First-principles data

## cubic ordered Cd0.5Zn0.5 (Pm-3m)
r²SCAN results
calculated band gap E_g: 0.00 eV

## trigonal RbInBiH (P3m1)
HSEsol results
calculated band gap E_g: 0.48 eV

## monoclinic TiNb4 (C2/m), +0.8% uniaxial strain parallel to [100]
HSE results
calculated band gap E_g: 0.00 eV

## monoclinic SbAlCl6 (C2/m), -1% (010) biaxial strain
GW (G0W0 from r²SCAN) results
calculated band gap E_g: 6.06 eV

## hexagonal LaZnAl (P6_3mc), keeping the LaZnIn lattice
BLYP results
calculated band gap E_g: 0.00 eV

## orthorhombic LiAg2Cl3 (Cmcm)
HSE results
calculated band gap E_g: 2.63 eV

## tetragonal Hg2Zn5S7 (I-4m2), -2% (001) biaxial strain
HSE results
calculated band gap E_g: 1.70 eV

## Ti2V3Fe (R-3m)
HSE results
calculated band gap E_g: 0.00 eV

## TiZrO4 (C2/m)
DFT-LDA results
calculated band gap E_g: 3.05 eV
experiment: TiZrO4 (alloy, Pbcn): band gap = 3.65 eV (diffuse reflectance at room temperature)

## monoclinic SbB3N4 (Cm)
HSE results
calculated band gap E_g: 0.56 eV

## monoclinic Ca2Nb2O7 (C2/m), +2% (001) biaxial strain
MS0 results
calculated band gap E_g: 4.47 eV
experiment: unstrained Ca2Nb2O7 (phase not stated): band gap = 4.3 eV (powder)

## Ruddlesden-Popper Sr2SnO4 (I4/mmm), at 1.5 GPa
HSE results
calculated band gap E_g: 4.64 eV
experiment: Sr2SnO4 (Cmce) at ambient pressure: optical gap = 4.6 eV (roughly, at an unstated temperature, by optical absorption)